Computed values

At the HSEsol level, FeCo2Ni2 (space group R3m) (remark: doubtful: the run may have ended in a false, metastable or unconverged electronic or spin state) shows a net magnetic moment of 1.68 μB/atom.
According to HSE06+D3, MoH3F3 (space group R3m, no. 160) (4 GPa) has a calculated band gap of 4.26 eV.
According to PET-OMAD-S (machine-learned potential), ZnHg3STe3 (space group Pmm2) has a volume of 30.2 Å³/atom.
At the HSE06 level, Rb2NaBi (space group P63/mmc, no. 194) (in the unit cell of K2NaBi) shows a calculated smallest direct gap of 0.512 eV, a shear modulus (Hill average) of 9.49 GPa, a Young's modulus (Hill average) of 24.25 GPa, an elastic constant C11 of 32.43 GPa, an elastic constant C12 of 11.88 GPa and an elastic constant C13 of 9.74 GPa.
At the MACE-MPA-0 (machine-learned potential) level, CaInCuS3 (space group Cmcm) shows a lowest optical phonon at the zone centre (negative if imaginary) of 37.16 cm⁻¹.
At the HSE06 level, Sr4IrAg3 (space group R-3m, no. 166) shows a density of states within about 0.2 eV of the Fermi level of 0.453 states/eV per atom, a shear modulus (Hill average) of 15.83 GPa, a Young's modulus (Hill average) of 41.02 GPa, an elastic constant C11 of 53.08 GPa, an elastic constant C12 of 27.69 GPa and an elastic constant C13 of 18.91 GPa.
According to MS-PBEl, Mg2Pt3Si (space group R-3m, no. 166) has a volume of 15.9 Å³/atom.
According to rVV10, C6H4S4 (space group P21/c, no. 14) (6 GPa) (remark: without LO-TO splitting) has a highest zone-center phonon frequency of 3181 cm-1.
At the HSE06 level, CaMoO4 (space group I41/a) (at 16 GPa) shows a mean electron effective mass of 3.08 m_e.
According to r²SCAN+D3(BJ), InTe (space group Fm-3m) (-2% uniaxial strain along [110]) has a calculated band gap of 0.00 eV. When unstrained InTe (tetragonal TlSe-type, I4/mcm) is measured, the band gap is 0.4 eV (77 K, scanning tunnelling spectroscopy).
According to PBEsol, Hf2Co2Zn (space group Immm, no. 71) has a volume of 15.0 Å³/atom.
At the PBEsol level, CsBrF6 (space group R-3m) shows a formation energy of -1.58 eV/atom.
According to r2SCAN, SrRuO3 (space group P63mc) has a density of states within about 0.2 eV of the Fermi level of 0.653 states/eV per atom.
At the PBEsol+DMFT level, La2CoPtC (space group P4/mmm) shows a largest lasting moment of a d shell in the paramagnet of 0.273 μB, a largest instantaneous moment of a d shell of 1.502 μB and a mass enhancement of the quasiparticles of 1.237.
At the LDA level, rutile SnO2 (space group P42/mnm) (-2.25% biaxial strain in the (100) plane, other dimensions held) shows a hole mass (harmonic mean over directions) of 1.404 m_e, an energy relative to the unstrained cell of 15.23 meV/atom and a mean in-plane stress, positive in tension of -8.834 GPa.
According to HSE06, Mg2Mn2S3Te (space group Cm, no. 8) (120° spiral magnetic order) has a largest spin moment on one atom of 4.452 μB and an energy relative to the parallel start of -87.25 meV per Mn atom.
According to PET-OMat-S (machine-learned potential), TiRu3Al5 (space group Imm2, no. 44) has a volume of 17.0 Å³/atom.
According to optB88-vdW, AuAg2 (space group Immm, no. 71) has a density of states within about 0.2 eV of the Fermi level of 0.259 states/eV per atom and a mean Fermi velocity of 12.21 10⁵ m/s.
At the r²SCAN+D3(BJ) level, C2H6Br5SeTa (space group Cmc21, no. 36) shows a lattice constant a of 8.459 Å, a lattice constant b of 12.28 Å, a lattice constant c of 11.45 Å, a density of 3.851 g/cm³ and a mean distance to the nearest neighbour of 1.699 Å.
According to vdW-DF, BiBr2I (space group C2/m, no. 12) has a formation energy of -1.00 eV/atom.
At the r2SCAN level, IrRu4Ni3 (space group P2/m, no. 10) shows a calculated band gap of 0.00 eV.
At the r2SCAN level, UCu2Ge2 (space group I4/mmm) shows a net magnetic moment of 0.55 μB/atom. Experiment gives it a saturation moment per atom of 0.176 μB.
According to PBEsol, In8Al2P8BiSb (space group Pm) (+1% biaxial strain in the (010) plane) has an energy relative to the unstrained cell of 1.864 meV/atom and a mean in-plane stress, positive in tension of 1.158 GPa.
According to OFR2, PtZn3 (space group I4/mmm, no. 139) has a volume of 13.8 Å³/atom.